When KBa5Po(BO3)3 (I4/mcm) is calculated with HSE06, the ΔHf is -2.67 eV per atom.
When In2YSbO7 (#63) is calculated with r2SCAN, the ΔHf is -2.27 eV per atom.
We ran r2SCAN on Al2W (#71) and found that its magnetic moment is 0.00 μB/atom.
We ran r2SCAN+rVV10 on Hg32Be6GeTcSe40 (#81) and found that its maximum atomic magnetic moment μ_max is 3.10 Bohr magnetons, its magnetisation μ0M is 0.00 T and its energy of the lowest non-ferromagnetic order relative to the ferromagnetic state is -2 meV per magnetic atom.
We ran r2SCAN+rVV10 on AlGa2Ge3As3O18 (#149) and found that its DOS effective mass of electrons mde is 0.28 mₑ, its hole DOS mass is 7.34 mₑ, its smallest vertical gap to the next band up among states near the conduction band edge is 1.36 eV, its lightest principal electron mass is 0.28 mₑ, its largest principal value of the conduction-band effective mass tensor is 0.32 mₑ and its splitting between the spin-up and spin-down conduction band minima is 0.00 eV.
When Ge3Se5 (#59) is calculated with r2SCAN, the volume per atom is 26.1 A^3/atom.
We ran LDA on Zr26N27 (#225) and found that its volume per atom is 11.7 A^3/atom.
When AlFeTh (#189) is calculated with r2SCAN, the density is 8.72 g/cc, the formation energy with respect to competing phases is 66 meV/atom, the cohesion energy is 4.92 eV per atom and the density of states at the Fermi level is 0.61 per eV per atom.
We ran r2SCAN on Ir7Mg4Ge6 (#229) and found that its volume per atom is 15.6 A^3/atom.
We ran r2SCAN on Y3Lu2Ge5 (#63) and found that its elastic shear modulus is 60 GPa and its Young's modulus is 145 GPa.
We ran r2SCAN+rVV10 on the Th6MgSr6F30(02-21) surface (#148) (remark: may be polar) and found that its E_surf is 0.72 J m⁻².
When In2BeSiS4 (#2) is calculated with r2SCAN, the magnetic moment is 0.00 μB/atom.
We ran HSE06 on Si12AsN15 (#143) and found that its calculated electronic band gap is 4.91 eV.
When TaW3B4 (Pm) is calculated with PBEsol, the ΔHf is -0.53 eV per atom.
When Al2ReW8Si6 (#107) is calculated with r2SCAN, the magnetic moment is 0.00 μB/atom.
When the (0001) surface of Ta2HgC (P-3m1) is calculated with r2SCAN (remark: on (0001), nearest to Hg), the Ea(H2O(g) dissociative adsorption, r2SCAN) is 1.36 eV, the dissociation barrier of adsorbed H2O (r2SCAN) is 1.56 eV and the energy of the H2O dissociation transition state with the r2SCAN functional is 1.36 eV.
We ran r2SCAN on a neutral iron vacancy defect (VFe) in Al4NiFe3 (#123) (Fe-rich) and found that its formation energy is 0.11 eV.
When interstitial H in W3TcSi8 (Cmcm) is calculated with r2SCAN, the binding energy of an extra hydrogen atom to the host lattice is -1.93 eV, the volume occupied by a single inserted H atom is 3.7 Å3 and the change in total magnetic moment of the cell on adding one H atom is 0.00 Bohr magnetons.
When Al3InN4 (#31) is calculated with HSEsol, the ΔHf is -1.19 eV per atom.
When Cu2BaSiTe4 (#152) is calculated with r2SCAN, the density is 5.52 g/cc, the formation energy with respect to competing phases is 21 meV/atom and the cohesion energy is 3.56 eV per atom.
When ZnPt2Ir2 (#166) is calculated with LDA, the ΔHf is -0.18 eV per atom.
When CoPt2 (C2/m) is calculated with r2SCAN (remark: the magnetic order is undecided), the maximum atomic magnetic moment μ_max is 2.21 Bohr magnetons, the magnetisation μ0M is 0.73 T, the magnitude of the spin polarisation of the Fermi-level density of states is 37 % and the energy of the lowest non-ferromagnetic order relative to the ferromagnetic state is 2 meV per magnetic atom.
We ran r2SCAN on LaScGe (I4/mmm) (no spin) and found that its ΔHf is -0.80 eV per atom.
When the Mo6HfTl8O24(001) surface (#12) is calculated with r2SCAN, the E_surf is 0.12 J m⁻².
We ran an estimate of Ce³⁺'s light (PBEsol ΔSCF and a learned potential's force constants, scaled to measurement) on gamma-dicalcium silicate and found that its estimated Ce³⁺ 5d→4f emission energy is 2.44 eV.
When the melilite-type strontium magnesium disilicate(001) surface is calculated with r2SCAN, the E_surf is 1.17 J m⁻².
When La3Mg3HfTaO12 (P1) is calculated with r2SCAN, the density is 6.90 g/cc, the formation energy with respect to competing phases is 61 meV/atom and the cohesion energy is 6.69 eV per atom.
When PtLi (#63) is calculated with r2SCAN, the ΔHf is -0.35 eV per atom.
When VHfO3 (#148) is calculated with r2SCAN+U, the density is 7.78 g/cc.
We ran r2SCAN on CaTiGe (P4/nmm) and found that its ΔHf is -0.63 eV per atom.
When Ti2Ta2AlC3 (P63/mmc) is calculated with r2SCAN, the compression modulus is 224 GPa.
We ran r2SCAN on Ru2Tl2O7 (#227) and found that its O2 release energy is 0.90 eV per molecule and its weight fraction released as O2 in the first step is 0.7 %.